Calculated properties

1. orthorhombic perovskite CaMnO3: r2SCAN, with HSE06's ε∞ static dielectric constant 41.3; vs measured: static permittivity 40 (polycrystal, ac impedance)
2. monoclinic CuNiO2 in C2/m, no. 12: r2SCAN+U density 6.65 g/cm³, energy above competing phases 31 meV/atom
3. rhombohedral Ta2Mo2O11 in R-3m, no. 166: HSE06 calculated least direct gap 4.06 eV
4. monoclinic Pb3GeO5 in P21, no. 4: r²SCAN shear modulus 25 GPa, Young's modulus 59 GPa
5. (110)-oriented orthorhombic Er2Rh3Ga5 surface in Ibam, no. 72: r²SCAN work function 4.07 eV
6. orthorhombic LiCa7Pt24O48 in Cmmm, no. 65: r²SCAN volume 11.8 Å³/atom
7. WRu6Ga5 in Cmmm: r²SCAN formation energy -0.36 eV/atom
8. Fe3Co4 in I4/mmm, (110) surface: r²SCAN surface energy 2.69 J/m2
9. tetragonal ZnBeGe2N4 in I-4, no. 82: r2SCAN+rVV10 volume 10.2 Å³/atom
10. (10-12)-oriented hexagonal V2InN surface in P63/mmc, no. 194: r²SCAN work function 3.96 eV
11. ZrTi4N6 in Cmcm: PBEsol formation energy -1.76 eV/atom
12. Sc2ZrO5 in Cmc21: r²SCAN volume 13.5 Å³/atom
13. (112)-oriented scheelite-type KRuO4 surface: r²SCAN surface energy 0.21 J/m2
14. MgHfO3 in R-3, (11-20) surface: band alignment in G0W0 (on r2SCAN's bands) ionisation energy by G0W0 9.30 eV, electron affinity by G0W0 1.68 eV
15. orthorhombic Ge4AsTe5 in Immm, no. 71: r2SCAN+rVV10, for its lowest face surface energy 0.33 J/m²
16. orthorhombic Y3IrO in Cmcm, no. 63: r²SCAN volume 20.3 Å³/atom
17. cubic Sr2AuSb in Fm-3m, no. 225: r2SCAN+rVV10 net magnetic moment 0.00 μB/atom
18. tetragonal Ca2Ge7O16 in P-4b2, no. 117: HSE06 calculated least direct gap 5.09 eV, calculated band gap with spin-orbit coupling 5.06 eV; vs measured: optical gap 5.5 eV (powder, diffuse reflectance)
19. cubic CsAlO2 in Fd-3m, no. 227: r²SCAN electronic permittivity by r2SCAN 3.09
20. hexagonal CaZnOS in P63mc, no. 186, P on the S site: the study of a defect (r2SCAN, along one configuration coordinate) width of the defect's emission band at half its height, at 300 K 0.49 eV, defect's Huang-Rhys factor 16.3
21. monoclinic SbSi2Te4 in C2/m, no. 12: r2SCAN+rVV10 bulk modulus 44 GPa
22. (211)-oriented cubic Sc3MgC surface in Pm-3m, no. 221: r²SCAN surface energy 1.62 J/m2
23. damiaoite (PtIn2), (331) surface: r2SCAN+rVV10 surface energy 1.20 J/m2
24. monoclinic RbCu3Te2 in C2/m, no. 12: HSE06 calculated band gap 1.09 eV
25. monoclinic In15WSe16S8 in Cm, no. 8: r2SCAN+rVV10 formation energy -0.54 eV/atom
26. rhombohedral NaGdO2 in R-3m, no. 166: HSE06 calculated band gap 5.59 eV
27. CsCl-type FeSi: r²SCAN formation energy -0.27 eV/atom; vs measured: FeSi (P213): formation enthalpy -76.9 kJ/mol (298 K)
28. Ge3As2P in C2/m: HSE06 calculated band gap 1.29 eV
29. cubic Al32O in P-43m, no. 215, no spin: r²SCAN density 2.81 g/cm³, cohesive energy 3.68 eV/atom, states at Fermi level 0.355 per eV per atom
30. monoclinic Sc5TiN6 in C2/m, no. 12, B at an interstitial site: r²SCAN binding energy of one added B atom -3.71 eV, volume that one added B atom takes up 9.2 Å³, change of the cell's net moment with one B atom added 0.00 μB
31. monoclinic ordered AgIn0.5Ga0.5O2 in C2/m, no. 12, neutral missing O atom, O-rich: r²SCAN formation energy 3.42 eV
32. B1 CdS, H at an interstitial site: a hydrogen-like model (on r2SCAN+rVV10's band mass) (remark: a hydrogen-like estimate) defect's deepest level, from the nearer band edge 0.00 eV, defect's donor level, below the conduction-band bottom 0.00 eV